PBE predicts that hcp nickel(10-10) (P6_3/mmc, hexagonal) (12.9 Å film) has a density of states within about 0.2 eV of the Fermi energy of 1.982 states/eV per atom, a spin polarization near EF of -82.50 % and a maximum local spin moment of 0.759 μ_B.

PBEsol predicts that a (10-10) film of CdTe (about 12 Å thick, with S for the outermost Te) has a conduction band minimum below the vacuum level of 4.50 eV.

AM05 gives a Sc_Nb center in Nb2WMo (P2/m, monoclinic) (12.5% Sc) a density of states within about 0.4 eV of the Fermi energy of 0.836 states/eV per atom.

PBEsol gives NaLiB2O4 (Pc, monoclinic) a mean atomic volume of 10.4 Å³ per atom.

TPSS predicts that a K_Ba center in BaMn2Sb2 (I4/mmm, tetragonal) (1 in 5) (remark: doubtful) has a net spin magnetisation per cell of 0.004 μ_B and a maximum local spin moment of 3.567 μ_B.

PBEsol gives a sheet of Hf3SnSe8 (P-3m1) (2 layers) a density of states within about 0.2 eV of the Fermi energy of 0.144 states/eV per atom.

LDA predicts that Li2Si(11-20) (R-3m, rhombohedral) (4.3 Å film) has an E_vac − EF of 3.24 eV.

PET-OMat-S (machine-learned potential) gives Cd2SSe(11-20) (R-3m, rhombohedral) (6.0 Å film) a surface energy σ of 0.58 J/m2.

PET-MAD-S 1.6 (machine-learned potential) gives TiNbSi4 (Pmma, orthorhombic) a formation energy from the elements of -0.51 eV per atom.

PBE predicts that InGaSbAs(11-20) (R3m, rhombohedral) (8.8 Å film) has a mean NN distance of 2.604 Å, a slab thickness between the outermost nuclei of 7.749 Å and a shortest interatomic distance d_min of 2.503 Å.

PBEsol predicts that SnHfGeSiO8 (Imm2, orthorhombic) has an average distance between Hf and its 6 nearest neighbours of 2.048 Å.

MACE-MPA-0 (machine-learned potential) gives 4H-Ge (P63/mmc) a mean atomic volume of 23.5 Å³ per atom. When Ge (Fd-3m) is measured, the volume is 22.63 Å³/atom (diffraction).

SevenNet-0 (machine-learned potential) predicts that AlIn3BP5 (Cm, monoclinic) has a bulk modulus B0 of 71 GPa.

r2SCAN gives TiSn3O8 (P3m1) a calculated electronic band gap of 3.06 eV.

PBE gives beta-iron monoboride a density of states within about 0.2 eV of the Fermi energy of 0.784 states/eV per atom, a spin polarization near EF of -75.11 % and a maximum local spin moment of 1.196 μ_B. As measured, it has an ordered moment of 1.1 μB (for Fe, 4 K, magnetisation).

LDA predicts that an In_Ti center in rutile titania (under +1.2% of biaxial strain in the (001) plane, 12.5% In) has a calculated largest Eg near the Fermi energy of 1.927 eV and a calculated electronic gap between occupied and empty levels of 0.000 eV. Experimentally, undoped TiO2 (rutile, P42/mnm) has a band gap of 3.0 eV (bulk).

r2SCAN predicts that Ba3SrAl2Nb2O12 (I4mm, tetragonal) (remark: doubtful) has an average electron effective mass of 0.45 m₀.

PBEsol predicts that InGaAlN3(100) (P2_1, monoclinic) (4.9 Å film) has a surface energy σ of 1.79 J/m2.

LDA gives an ultrathin sheet of Bi2Te3 (bismuth(III) telluride) (R-3m, rhombohedral) (2 layers) an average electron effective mass of 0.08 m₀.

PBE gives Cd3SSeTe(010) (Imm2, orthorhombic) (4.4 Å film) a calculated minimum direct band gap of 1.626 eV.

PBEsol gives PbFCl-type BaFCl a calculated electronic band gap of 5.23 eV.

PBE predicts that a neutral Va_Ru center (next to 1 Nb, 8 Ru and 3 Ta) in TaNbRu6 (C2/m, monoclinic) (32-atom cell, from the pure elements) (remark: doubtful: it includes the strain energy of another functional's geometry) has an E_form of 2.20 eV.

PBEsol predicts that Si substituting for As in rhombohedral NaAsF6 (R-3) (1 in 4) has a cell parameter a of 5.359 Å, a unit cell dimension c of 14.11 Å, an avg. dopant–NN distance (6 neighbors) of 1.700 Å and a relative change in volume per atom of 1.564 %.

rev-vdW-DF2 predicts that Mo2S3Se (P2_1/m, monoclinic) has a mean atomic volume of 18.6 Å³ per atom.